| compound | space group | case | experiment | theory | remark | result |
|---|---|---|---|---|---|---|
| Hf3VS4Se4 | P-3m1 | - | - | LDA | - | net magnetic moment μ 0.0 μB per atom |
| FePb₂C₆P₆ | P-3 | - | - | LDA | doubtful: it includes the strain energy of another functional's geometry | enthalpy of formation 1.1 eV/atom |
| Rb₂LiNF₆ | Fm-3m | - | - | PET-MAD-S 1.6+D3(BJ) (machine-learned potential) | - | volume 13 A^3/atom |
| InGa₆As₃Sb₄ | R3m | - | - | SevenNet-l3i5+D3(BJ) (machine-learned potential) | - | volume 27 A^3/atom |
| ordered In₀.₅Ga₀.₅S₀.₅Se₀.₅ | Pmn2₁ | +1% biaxial strain in the (001) plane | - | GW (G₀W₀@PBEsol) | - | calculated smallest direct gap 2.263 eV |
| ZrSnSSe₃ | Cm | +1.6% biaxial strain in the (100) plane | - | r2SCAN+D3(BJ) | - | calculated E_gap 0.0 eV |
| Ag₂CdGeO₃Se | Cm | - | - | PBEsol | - | volume 16 A^3/atom |
| ordered GeSe₀.₂₅Te₀.₇₅ | Cm | +5.4% shear strain between [010] and [001] | - | LDA | doubtful: the gap is so narrow that the bands may be crossed or inverted | calculated smallest direct gap 0.296 eV |
| UAl3 | Pm-3m | +1.5% uniaxial strain along [001] | unstrained UAl3 (Pm-3m): volume = 19.23 Å³/atom (diffraction) | r2SCAN | not the ground state | volume 20 A^3/atom |
| Rh₃NiAl₆ | Amm2 | at 4 GPa | - | rev-vdW-DF2 | - | calculated E_gap 0.0 eV |
| Mo3Fe | Pm-3n | - | - | r2SCAN | - | compression modulus 236 GPa |
| Sr₃Ga₃Ge₂TaO₁₄ | P321 | +3% biaxial strain in the (0001) plane, other dimensions held | - | HSE06 | doubtful | harmonic mean of the directional hole effective masses 3.182 m_0 |